Within DFT (r2SCAN), Pd3Ca2 (space group Cmce, No. 64) is found to have a V/N of 21.1 Å3/atom.

Experimentally, CdSe (P63mc) has a volume of 28.05 Å³/atom (diffraction). zinc blende cadmium selenide (space group F-43m, No. 216) (without spin polarization) was studied in DFT (r2SCAN), where its V/N equals 28.8 Å3/atom.

ZnCd24Hg7Se32 (space group P-43m, No. 215) was studied in r²SCAN+rVV10, where its V/N equals 28.3 Å3/atom.

CaTeF6 (space group Fm-3m, No. 225) was studied in r²SCAN+rVV10, where its V/N equals 20.1 Å3/atom.